Formula  Space group  System  Method  Remark  Result  experiment
ZrTiSi2  Pmn2_1, No. 31  (100) facet, 5.6 Å thick film  LDA  doubtful: it includes the strain energy of another functional's geometry  surface energy 2.2 J/m²  -
AlBSbP  I2_12_12_1, No. 24  -  PBEsol  -  energy of mixing from AlBSb2 and AlBP2 in the P-4m2 structure 21.96 meV/atom  -
InLiO  P4/mmm, No. 123  neutral missing O atom, 24-atom supercell, -1.5% in-plane biaxial strain, (001)-oriented in the ordered crystal's frame, pure-element reservoirs  BLYP  doubtful: it includes the strain energy of another functional's geometry  defect formation energy 1.8 eV  -
InGa3Se3S  P3m1, No. 156  neutral missing Ga atom (next to 1 Ga and 3 S), 32-atom supercell, +2% in-plane biaxial strain, (0001)-oriented in the ordered crystal's frame, pure-element reservoirs  PBE+D4  doubtful: it includes the strain energy of another functional's geometry  defect formation energy 2.9 eV  -
Sn3S2Se4  C2/m, No. 12  -  r2SCAN+D3(BJ)  -  mean spacing of the layers 6.153 Å  -
AlInGa2S6  R3  neutral In interstitial, 30-atom cell  r2SCAN  -  calculated widest gap near the Fermi level 0.700 eV; calculated gap between filled and empty levels 0.000 eV  -
Hf2CN  P-3m1  -  PBEsol  -  volume 12 Å³ per atom  -
NbTaC  P3m1, No. 156  (11-20) facet, 7.8 Å thick film  PBE  -  mean distance to the nearest neighbour 2.125 Å; distance between the film's outermost nuclei 6.125 Å; shortest distance between two atoms 2.087 Å  -
Ru  -  thin film exposing the (001) face, approx. thickness 10 Å, Mo instead of the outermost Ru  PBE  -  density of states within about 0.2 eV of the Fermi level 1.212 states/eV per atom  -
GeSi2  C2/m, No. 12  (001) facet, H-passivated thin film, t = 11.5 Å  HSE06@PBE  -  ionization potential 4.9 eV  -
Mg2Cd2HgS5  R3m, No. 160  -  PBEsol  -  volume 24 Å³ per atom  -
zinc-blende GaP  -  (110) facet, 3.8 Å thick film  rSCAN  -  electron affinity 3.7 eV  electron affinity = 3.74 eV ((110) face, photoemission ionisation energy less the band gap)
NbWSe4  Cm, No. 8  2D slab, layer count 1  LDA  -  work function 5.6 eV  -
W2SSe3  C2/m, No. 12  2D slab, layer count 1  r2SCAN+D3(BJ)  -  calculated band gap 1.7 eV  -
In4PAs3  Pmm2, No. 25  S-for-As substitution (site 2 of 2), 16.7% S-doped, under +3.6% (001) epitaxial strain  PBE  -  lattice constant a 4.492 Å; lattice constant b 8.998 Å; lattice constant c 5.897 Å; mean distance from the doped site to its 4 nearest neighbours 2.733 Å; change in volume per atom 0.294 %  -
Ga6P2As3Sb  P3m1  -  LDA  -  calculated gap between filled and empty levels 0.000 eV  -
MnC2O6  P21/c  sheet, 1 layer  LDA+U  -  net moment 0.3 μB per atom  -
Si2N2O  Cmc21  (010) surface, 5.5 Å film  PBEsol  -  surface energy 2.2 J/m²  -
Ga2AlInO6  R3, No. 146  -  PBEsol  -  hole mass (harmonic mean over directions) 1.682 m_e; shear modulus (Hill average) 93.32 GPa; Young's modulus (Hill average) 242.6 GPa; highest zone-centre vibration of the computed cell 669.9 cm⁻¹; energy of mixing from GaAlO3 and GaInO3 in the R32 structure 3.619 meV/atom; Poisson's ratio (Hill average) 0.300  -
B1 TiC  -  (110) facet, 12.3 Å thick film  PBE  -  surface energy 3.6 J/m²  TiC (Fm-3m): mean surface energy = 1.19 J/m² (polycrystal)
CdZn4S5  R3m, No. 160  (11-20) facet, 5.8 Å thick film  PBE  -  calculated band gap 2.6 eV  CdZn4S5 (alloy, F-43m): band gap = 3.25 eV (film, 190 nm, optical absorption)
PbSiC2  P3m1, No. 156  (11-20) facet, 3.4 Å thick film  PBE  -  ionization potential 4.9 eV  -
WMo  Cmmm, No. 65  (010) facet, 9.0 Å thick film  PBE  doubtful  density of states within about 0.2 eV of the Fermi level 0.884 states/eV per atom  -
Hf2PtCu  P4/mmm  -  optB88-vdW  doubtful: it includes the strain energy of another functional's geometry  energy of formation -0.6 eV per atom  -
HfCoNiSi2  C2/m  Al substituting for Si (next to 3 Co, 1 Ni and 1 Si), 1 in 12  r2SCAN  -  substitution energy 1.0 eV  -
HfTiSi4  Amm2  neutral Si vacancy (site 3 of 4), 30-atom cell  r2SCAN  -  density of states within about 0.4 eV of the Fermi level 0.272 states/eV per atom  -
cubic AlP  -  (110) facet, 3.9 Å thick film  r2SCAN  -  calculated smallest direct gap 2.816 eV  bulk AlP (F-43m): smallest direct gap = 3.6 eV (298 K)
BiYO3  P3m1  (11-20) surface, 3.8 Å film  HSE06@PBE  -  ionization potential 6.5 eV  -
3R-MoSSe  R3m  sheet, 2 layers  PBE+D2  doubtful  ionization potential 5.8 eV  -
Zr2Ga  I4/mcm, No. 140  -  r2SCAN  doubtful: it includes the strain energy of another functional's geometry  energy of formation -0.5 eV per atom  formation enthalpy = -160 kJ/mol, or -0.553 eV per atom (give or take 0.022, by direct synthesis calorimetry)
MgZnO2  P4/mmm  In substituting for Mg, 1 in 8  r2SCAN  -  lattice constant a 3.038 Å; lattice constant c 4.298 Å; mean distance from the doped site to its 6 nearest neighbours 2.197 Å; change in volume per atom 4.153 %  -
ThGeTe  I4/mmm, No. 139  -  optB86b-vdW  doubtful  density of states within about 0.4 eV of the Fermi level 0.254 states/eV per atom  -